First-principles data

rh-In2O3 (+3% (0001) biaxial strain) was studied in CHGNet 0.3.0 (machine-learned potential), where its V/N equals 13.5 Å3/atom. In experiments on unstrained In2O3 (R-3c), the volume is 12.61 Å³/atom (diffraction).
Within MACE-MPA-0 (machine-learned potential), ordered Ga0.6Al0.4Sb (R3m) (uniaxially strained by -1.5% along [11-20]) is found to have a V/N of 29.6 Å3/atom.
MoVS2Se2 (P-6m2) (+2.4% (0001) biaxial strain) was studied in LDA, where its magnetic moment per atom equals 0.00 μB per atom.
Zn2SnSiO6 (P2_1/c) was studied in PBEsol (remark: doubtful), where its hole effective mass (harmonic mean over directions) equals 2.122 mₑ.
Within CHGNet 0.3.0 (machine-learned potential), InGaZnO4 (R3m) (uniaxially strained by -3% along [0001]) is found to have a ΔE vs. the undeformed cell of 4.428 meV per atom and a σ_uniaxial (tensile > 0) of -3.703 GPa.
HfTi2NiSi4 (Pm) was studied in WC, where its density of states at the Fermi level equals 0.568 states/eV per atom.
Within LDA, AgIn2 (R3m) is found to have a DOS near EF (about ±0.2 eV) of 0.393 states/eV per atom.
Within PBEsol, PbVNAs (P3m1) is found to have a calculated energy gap of 0.00 eV.